| crystal | symmetry | case | functional | remark | result | measured |
|---|---|---|---|---|---|---|
| orthorhombic SrEr2S4 | Pnma | - | DFT (r2SCAN) | - | F_vib including zero-point energy at 50 K 32 meV per atom; F_vib including zero-point energy at 100 K 29 meV per atom; F_vib including zero-point energy at 200 K 10 meV per atom; F_vib including zero-point energy at 298 K -19 meV per atom; F_vib including zero-point energy at 600 K -151 meV per atom; F_vib including zero-point energy at 1000 K -386 meV per atom | - |
| hexagonal ScMnSi | P-62m | - | DFT (r2SCAN) | - | F_vib including zero-point energy at 50 K 42 meV per atom; F_vib including zero-point energy at 100 K 40 meV per atom; F_vib including zero-point energy at 200 K 28 meV per atom; F_vib including zero-point energy at 298 K 6 meV per atom; F_vib including zero-point energy at 600 K -103 meV per atom; F_vib including zero-point energy at 1000 K -306 meV per atom | - |
| trigonal Mg2ZnP2 | P3m1 | - | DFT (r2SCAN) | signs depend on the cell's orientation | piezoelectric modulus d15 -30.5 pC/N; piezoelectric modulus d22 4.2 pC/N; piezoelectric modulus d31 7.6 pC/N; piezoelectric modulus d33 -24.8 pC/N | - |
| monoclinic CuAlTe2 | Pm | - | r²SCAN+rVV10 and r²SCAN | signs depend on the cell's orientation | piezoelectric coefficient e31 0.01 C m⁻²; piezoelectric coefficient e32 0.00 C m⁻²; piezoelectric coefficient e33 0.00 C m⁻²; piezoelectric coefficient e35 -0.01 C m⁻² | - |
| orthorhombic Mg6Sn2Ge | Immm | - | DFT (r2SCAN) | - | √⟨u_a²⟩ of Ge at 298 K 0.095 Å; RMS atomic displacement (Ge, b axis, 298 K) 0.094 Å; square root of the c-axis mean-square displacement (MSD) of Ge at 298 K 0.090 Å | - |
| double perovskite Ba2MgTeO6 | - | 600 K | DFT (r2SCAN) | - | phonon frequency below which 50% of the heat is carried 68 cm⁻¹; phonon frequency below which 90% of the heat is carried 204 cm⁻¹ | - |
| CoIrAsO6 | P-31c | - | r²SCAN+U | may be too low, without LO-TO splitting | phonon cutoff frequency 714 cm⁻¹ | - |
| orthorhombic SrTm2O4 | Pnma | - | DFT (r2SCAN) | - | √⟨u_a²⟩ of O at 298 K 0.081 Å; RMS atomic displacement (O, b axis, 298 K) 0.071 Å; square root of the c-axis mean-square displacement (MSD) of O at 298 K 0.077 Å | - |
| wurtzite ZnSe | P63mc | - | DFT (r2SCAN) | without LO-TO splitting | highest phonon wavenumber at q = 0 (without LO–TO splitting) 214 cm⁻¹ | ZnSe (zinc blende, F-43m): highest zone-centre phonon 205 cm⁻¹ (powder, 300 K, Raman scattering) |
| trigonal Na2PtC2 | P-3m1 | free carriers (electrons) | r²SCAN with spin–orbit coupling | The undoped crystal's own electrons and holes change the coefficient by 10 μV/K or more up to 10¹⁸ per cm³ at 300 K, up to 10¹⁹ at 600 K and up to 10²⁰ at 900 K, and the second set's often at heavier doping and lower temperature too. Those values hang on the gap, and on giving electrons and holes the same relaxation time. r2SCAN usually makes a gap too narrow. HSE06 gives these bands a gap of 0.62 eV | S (900 K, doping 1e+18 cm⁻³) -44 μV/K; S (900 K, doping 1e+19 cm⁻³) -61 μV/K; S (900 K, doping 1e+20 cm⁻³) -125 μV/K | - |
| Ti2AlC | R3m | Al 2p core level, reference: aluminium, in space group 225 | DFT (r2SCAN) | - | EB referred to the Fermi level 71.90 eV; core-level binding energy shift -0.80 eV; initial-state shift -0.90 eV; final-state contribution to the CLS 0.10 eV | - |
| cubic Co21Ga2B6 | Fm-3m | 600 K | DFT (r2SCAN) | - | frequency below which phonons contribute 50% of κL in 100 nm grains 71 cm⁻¹; frequency below which phonons contribute 90% of κL in 100 nm grains 211 cm⁻¹ | - |
| hexagonal Nd3NiGaS7 | P63 | 300 K | DFT (r2SCAN) | - | phonon frequency below which 50% of the heat is carried 36 cm⁻¹; phonon frequency below which 90% of the heat is carried 88 cm⁻¹ | - |
| orthorhombic MnAlSi | Pnma | 600 K | DFT (r2SCAN) | - | grain-interior phonon thermal conductivity parallel to a at 100 nm grain size 8.7 W/(m K); intragrain lattice thermal conductivity along b for a grain size of 100 nm 9.1 W/(m K); phonon thermal conductivity in the c direction inside one 100 nm grain 8.8 W/(m K) | - |
| orthorhombic RbNaMgP2O7 | Cmc21 | free carriers (electrons) | HSE06 with spin–orbit coupling | - | S (300 K, doping 1e+18 cm⁻³) -418 μV/K; S (300 K, doping 1e+19 cm⁻³) -226 μV/K; S (300 K, doping 1e+20 cm⁻³) -75 μV/K | - |
| monoclinic HgCd2Se3 | Cc | free carriers (electrons) | HSE06 with spin–orbit coupling | - | maximum power factor per unit relaxation time (PF/τ) at room temperature 1.1 ×10¹⁰ W/(m K² s); maximum power factor per unit relaxation time (PF/τ) at 600 K 2.9 ×10¹⁰ W/(m K² s); maximum power factor per unit relaxation time (PF/τ) at 900 K 5.3 ×10¹⁰ W/(m K² s) | - |